Computed values

At the HSE06 level, Ba2LaVO6 (space group Cmc21) shows a calculated minimum direct energy gap of 4.36 eV.

According to HSE06, tetragonal GeC4 (space group #88) has a calculated minimum direct energy gap of 3.94 eV.

At the HSE06 level, monoclinic Na2PtS2 (space group #12) shows a calculated minimum direct energy gap of 2.84 eV.

According to HSE06, orthorhombic NaTiON (space group #57) has a calculated minimum direct energy gap of 0.95 eV.

According to HSE06, monoclinic AuTeI (space group #14) has a calculated minimum direct energy gap of 1.21 eV. As measured, it has an optical gap of 0.9 eV (approximate value, spectral reflectance).

At the HSE06 level, tetragonal NaZnP (space group #129) shows a calculated minimum direct energy gap of 1.81 eV.

According to r2SCAN, rhombohedral SrSnSe2 (space group #166) has a calculated minimum direct energy gap of 1.37 eV.

According to HSE06, rhombohedral TlSmO2 (space group #166) (remark: 4f levels left out) has a calculated minimum direct energy gap of 2.48 eV.

At the HSE06 level, RbCaSb (space group P4/nmm) shows a calculated minimum direct energy gap of 2.30 eV.

According to HSE06, rhombohedral Na2TiTeO6 (space group #146) has a calculated minimum direct energy gap of 4.51 eV.

According to HSE06, YPtSb (space group F-43m) has a calculated minimum direct energy gap of 0.79 eV. Experiment gives it a band gap of 0.16 eV (high-temperature resistivity).

According to HSE06, Sr2Sb2O2S3 (space group C2/c) has a calculated minimum direct energy gap of 2.36 eV. When Sr2Sb2O2S3 (P21/c) is measured, the band gap is 2.44 eV (powder, diffuse reflectance).

According to HSE06, rhombohedral CaPb3I8 (space group #166) has a calculated minimum direct energy gap of 3.03 eV.

According to HSE06, tetragonal AgTiI5 (space group #82) has a calculated minimum direct energy gap of 1.96 eV.

According to HSE06, trigonal SrZn2N2 (space group #164) has a calculated minimum direct energy gap of 1.72 eV and a calculated band gap with SOC of 1.71 eV. Measurements on it find a band gap of 1.6 eV (powder).

At the HSE06+D3 level, orthorhombic nitrosyl chloride (NOCl) (space group #62) shows a calculated minimum direct energy gap of 3.53 eV, a volumetric mass density of 1.69 g/cc and an energy above the lowest-energy combination of other phases of 174 meV/atom.

At the HSE06 level, Pd2PtSe2Br2 (space group Immm) shows a calculated minimum direct energy gap of 1.42 eV.

According to r2SCAN, monoclinic Cs2UO2I4 (space group #12) has a calculated minimum direct energy gap of 1.44 eV.

According to HSE06, tetragonal CsBa2Ta3O10 (space group #123) has a calculated minimum direct energy gap of 3.86 eV, a volumetric mass density of 7.36 g/cc and an energy above the lowest-energy combination of other phases of -4 meV/atom.

At the r2SCAN level, Sr2ScVO6 (space group R32) shows a calculated minimum direct energy gap of 1.63 eV.

According to HSE06, rhombohedral CdTi(BO3)2 (space group #148) has a calculated minimum direct energy gap of 4.58 eV.

At the HSE06 level, orthorhombic Cs2RbAgTe2 (space group #63) shows a calculated minimum direct energy gap of 1.82 eV.

According to HSE06, monoclinic LiBr3·2H2O (space group #10) has a calculated minimum direct energy gap of 2.98 eV.

At the HSE06 level, WOSF (space group C2) shows a calculated minimum direct energy gap of 1.55 eV.